First-principles data

[DFT (PBEsol)] TiNbC2 (P4/mmm): bulk modulus = 296 GPa
[PBEsol+SOC] Ba (Im-3m): average volume per atom = 58.0 Å³/atom; vs experiment: volume = 62.50 Å³/atom (5 K, diffraction)
[DFT (PBEsol)] α-Ta2C (P-3m1, #164), uniaxial strain ε = +3% along [0001]: average volume per atom = 13.8 Å³/atom; vs experiment: unstrained Ta2C (P-3m1): volume = 13.77 Å³/atom (293 K, diffraction)
[PET-OMAD-S (machine-learned potential)] wurtzite GaSb (remark: without LO-TO splitting): highest optical phonon frequency at Γ = 214 cm^-1; vs experiment: GaSb (F-43m): highest zone-centre phonon = 226 cm⁻¹ (by Raman scattering, on a bulk sample)
[r2SCAN meta-GGA] Cr (Im-3m): electronic density of states near the Fermi level (within about 0.2 eV) = 0.616 states/eV per atom, average v_F = 5.673 10⁵ m/s
[RPBE] diamond-cubic Ge (Fd-3m, #227), 2 GPa: average volume per atom = 23.8 Å³/atom; vs experiment: Ge (Fd-3m) at ambient pressure: volume = 22.63 Å³/atom (diffraction)
[r2SCAN meta-GGA] B1 HfN, uniaxial strain ε = +3% along [001]: ρλ perpendicular to the c-axis = 6.529 10⁻¹⁶ Ω m², c-axis resistivity–mean free path product = 7.043 10⁻¹⁶ Ω m², strain energy E_s = 16.25 meV per atom, σ (uniaxial, tension positive) = 14.35 GPa
[r2SCAN meta-GGA] Cu1 K1 Na2 O2 (I4mm, #107), 4 GPa (remark: doubtful): direction-averaged hole mass m_h (harmonic mean) = 2.435 m_0
[DFT (PBEsol)] FeSi-type RuSi (P213): theoretical direct band gap = 0.322 eV; vs experiment: band gap = 0.31 eV (activated resistivity)
[DFT-LDA] C1 Ge2 (I4_1/amd, #141): electronic density of states near the Fermi level (within about 0.2 eV) = 0.166 states/eV per atom
[GW (G0W0 from PBE)] S1 Sr1 (Fm-3m, #225), in the unit cell of BaS: theoretical direct band gap = 4.226 eV; vs experiment: unstrained S1 Sr1 (NaCl structure, Fm-3m): smallest direct gap = 4.83 eV (2 K, at X)
[rev-vdW-DF2] Cu1 S2 Sc1 (P3m1, #156), uniaxial strain ε = -0.8% along [0001]: conduction-band effective mass = 0.75 m_0
[DFT (PBE)] As1 K1 S2 (R-3m, #166): G_H = 29.42 GPa, aggregate Young's modulus Y (VRH) = 72.43 GPa, elastic tensor component C11 = 89.93 GPa, elastic tensor component C12 = 18.46 GPa, elastic tensor component C13 = 25.60 GPa
[r2SCAN meta-GGA] antifluorite Li2Te: average volume per atom = 23.2 Å³/atom; vs experiment: volume = 22.93 Å³/atom (diffraction)
[PW91] C1 Nb1 S1 V1 (R3m, #160) (remark: doubtful: it includes the strain energy of another functional's geometry): heat of formation = -0.79 eV atom⁻¹
[PET-MAD-S 1.6 (machine-learned potential)] Mo1 Ru1 Ti2 (P4/mmm, #123): average volume per atom = 15.2 Å³/atom